DFT results

When LiBiBr4 (space group C2/m, #12) is calculated with r²SCAN+rVV10, the cell volume per atom is 30 Å^3/atom.

When TiRh36Sn23 (space group R3, #146) is calculated with r2SCAN meta-GGA, the cell volume per atom is 18 Å^3/atom.

We ran r2SCAN meta-GGA on AgCd2AlTe4 (space group I-42m, #121) and found that its cell volume per atom is 33 Å^3/atom.

When Li3Pu2Rh4 (space group P-3m1) is calculated with r2SCAN meta-GGA, the cell volume per atom is 16 Å^3/atom.

When Mg32Si15Bi (space group Im-3m, #229) is calculated with r²SCANh, the cell volume per atom is 21 Å^3/atom.

When TaS5 (space group Cmcm, #63) is calculated with rev-vdW-DF2, the cell volume per atom is 21 Å^3/atom.

We ran r²SCANh on Pb8MnZr7O24 (space group Pm-3m) and found that its cell volume per atom is 14 Å^3/atom.

We ran HSE06 hybrid DFT on CuZn2GaTe4 (space group I-42m, #121) and found that its cell volume per atom is 28 Å^3/atom.

When Nd2Pd5Ge2 (space group P4/mmm, #123) is calculated with r2SCAN meta-GGA, the cell volume per atom is 19 Å^3/atom.

When Pa15WN16 (space group Im-3m, #229) is calculated with r2SCAN meta-GGA, the cell volume per atom is 15 Å^3/atom.

We ran r2SCAN meta-GGA on Ce5Ga2Ge (space group I4/mcm) and found that its cell volume per atom is 27 Å^3/atom.

We ran r²SCAN+rVV10 on Ag2In2SiSe6 (space group Cc, #9) and found that its cell volume per atom is 26 Å^3/atom.

We ran r2SCAN meta-GGA on Mn3Co4Ga (space group I4/mmm, #139) and found that its cell volume per atom is 12 Å^3/atom.

When Sc2Pt3Si5 (space group Cmc2_1, #36) is calculated with r2SCAN meta-GGA, the cell volume per atom is 16 Å^3/atom.

We ran HSE06 hybrid DFT on Ca2Bi2O5 (space group P2_1/m, #11) and found that its cell volume per atom is 18 Å^3/atom.

We ran r2SCAN meta-GGA on LaNi2Rh3 (space group P6/mmm, #191) and found that its cell volume per atom is 16 Å^3/atom.

When NiPdGa (space group Pnma, #62) is calculated with r²SCAN+rVV10, the cell volume per atom is 13 Å^3/atom.

When Ta6W5Ir (space group Immm) is calculated with r2SCAN meta-GGA, the cell volume per atom is 17 Å^3/atom.

When Sr3Nb4O12 (space group Im-3m, #229) is calculated with r2SCAN meta-GGA, the cell volume per atom is 13 Å^3/atom.

We ran HSE06 hybrid DFT on Ga2SbP (space group P-4m2, #115) and found that its cell volume per atom is 24 Å^3/atom.

We ran r2SCAN meta-GGA on SrLa4Pt4H (space group P2_12_12_1, #19) (NSP calculation) and found that its cell volume per atom is 24 Å^3/atom.

We ran DFT (PBEsol) on Zr5RuSb3 (space group P63/mcm) and found that its cell volume per atom is 21 Å^3/atom.

When NaTc12Br25 (space group P-1, #2) is calculated with r²SCAN+rVV10, the cell volume per atom is 28 Å^3/atom. In experiments on it, the volume is 28.01 Å³/atom (100 K, diffraction).

When NaNi2In9 (space group P6/mmm) is calculated with r²SCAN+rVV10, the cell volume per atom is 23 Å^3/atom.